Calculated properties

formula  symmetry  case  lab value  method  remark  result
tetragonal PbTiO3  #99  +2% isotropic strain within the (110) plane  -  GW (G0W0 from PBE)  doubtful: the step to a band edge, which was taken from another method's bands, may not hold here  computed band gap 3.87 eV
Na2SnTeO6  R-3  -  -  DFT-PBEsol  without LO-TO splitting  highest zone-center phonon 779 cm⁻¹
trigonal ordered ZrS1.8Se0.2  #156  -  -  MACE-MPA-0+D3(BJ) (machine-learned potential)  without LO-TO splitting  highest zone-center phonon 317 cm⁻¹
trigonal Ni2Si3  #164  -  -  SevenNet-l3i5 (machine-learned potential)  -  volume 12.2 Å³ per atom
W3S4Se2  -  2D form, uniaxially strained by +3% along a shortest lattice vector  -  DFT-PBE  doubtful  electron affinity 3.47 eV
rhombohedral FePd  #166  alternating spin-up and spin-down (10-11) planes  -  DFT-PBE  doubtful: it includes the strain energy of another functional's geometry  energy relative to the ferromagnetic start 152.9 meV per Fe atom
cubic BaF2  #225  -2% isotropic strain within the (110) plane  unstrained BaF2 (Fm-3m): volume = 19.86 Å³/atom (diffraction)  MACE-MPA-0 (machine-learned potential)  -  volume 20.4 Å³ per atom
monoclinic InAl2AsP2  #8  -  -  DFT-r2SCAN  -  density 3.703 g/cm³; mean distance to the nearest neighbour 2.408 Å; lattice constant a 13.28 Å; lattice constant b 4.014 Å; lattice constant c 5.682 Å; β of the conventional cell 115.2 °
monoclinic ordered Hf0.25Ti0.75O2  #12  uniaxial [001] strain of +1.5%  -  DFT-HSE06  -  computed band gap 3.43 eV
rhombohedral CoCu3  #166  -  -  EAM (force field)  -  elastic constant C44 44.68 GPa; Poisson's ratio (Hill average) 0.324; longitudinal speed of sound in a polycrystal 4.814 km/s; transverse speed of sound in a polycrystal 2.459 km/s; elastic Debye temperature 361.8 K
In2GaAl5N8  P3m1  +1.6% biaxial strain in the (0001) plane  -  LAK  -  computed smallest direct gap 1.636 eV
MAX-phase Mo2GaC  -  -3.6% isotropic strain within the (11-20) plane  -  DFT-PBEsol  -  volume 12.6 Å³ per atom
calcite-type VBO3  R-3c  spins ferromagnetic  VBO3 (R-3c): saturation moment per atom = 0.362 μB (single crystal, static magnetisation)  rSCAN  -  magnetic moment 0.40 μB per atom
Mn2AsPS6  -  2D form, strained +3% along both in-plane axes  -  DFT-PBEsol  -  largest spin moment on one atom 1.961 μB
HoBi  Fm-3m  -  -  DFT-PBEsol  -  magnetic moment 1.85 μB per atom
zincblende AlAs  -  -  smallest direct gap = 2.95 eV (zincblende, 300 K)  GW (G0W0 from LDA)  -  computed smallest direct gap 2.549 eV